DFT results

orthorhombic Nb4Mo3Ni intermetallic (space group Pmmm) / HSE06 / computed VBM–CBM gap 0.00 eV
tetragonal TiAgAl2 intermetallic (space group P4mm) / HSEsol / computed VBM–CBM gap 0.00 eV
triclinic gold bromide (AuBr3) (space group P-1) / PBEsol+D3(BJ) / computed VBM–CBM gap 0.63 eV
rhombohedral gallium aluminum nitride (GaAlN2) (space group R-3m), +1.5% uniaxial strain along [0001] / B1WC / computed VBM–CBM gap 3.14 eV
BiSeBr (space group P21/m), +1.12% shear strain between [010] and [100] / PBEsol / computed VBM–CBM gap 1.19 eV [experimental value: unstrained BiSeBr (Pnma): band gap = 1.5 eV (experimental value quoted from Springer Materials)]
monoclinic strontium cadmium mercury arsenide (Sr4CdHgAs4) (space group Cm), -1% biaxial strain in the (001) plane / r2SCAN / computed VBM–CBM gap 0.60 eV
layered MoLiO2 (space group R-3m) / HSE12s / computed VBM–CBM gap 0.00 eV
Ti2CoS3 (space group P6322) / HSE06 (remark: not the ground state) / computed VBM–CBM gap 0.00 eV
K2CdSnS4 (space group C2), +1.6% uniaxial strain along [010] / RS-DDH / computed VBM–CBM gap 3.59 eV [experimental value: unstrained K2CdSnS4 (monoclinic): band gap = 2.2 eV]
rhombohedral CdThNAs (space group R-3m), +1.5% uniaxial strain along [11-20] / HSE06 / computed VBM–CBM gap 1.06 eV
tetragonal beryllium zinc cadmium telluride (BeZn2CdTe4) (space group P-42m), on the lattice of BeMgZn2Te4 / r²SCAN+SOC / computed VBM–CBM gap 1.65 eV
orthorhombic Bi2SiO5 (space group Cmc2_1) / CAM-B3LYP / computed VBM–CBM gap 6.87 eV
rhombohedral mercury rhodium fluoride (HgRhF6) (space group R-3) / HSE06 / computed VBM–CBM gap 2.04 eV
CdZn4Te5 (space group P3m1), +1% biaxial strain in the (0001) plane / DD-RSH-CAM / computed VBM–CBM gap 2.18 eV
orthorhombic niobium molybdenum silicide (NbMoSi) (space group Ima2) / HSE06 / computed VBM–CBM gap 0.00 eV
tetragonal CaSr2O2ClBr (space group I4mm) / HSE06 / computed VBM–CBM gap 4.65 eV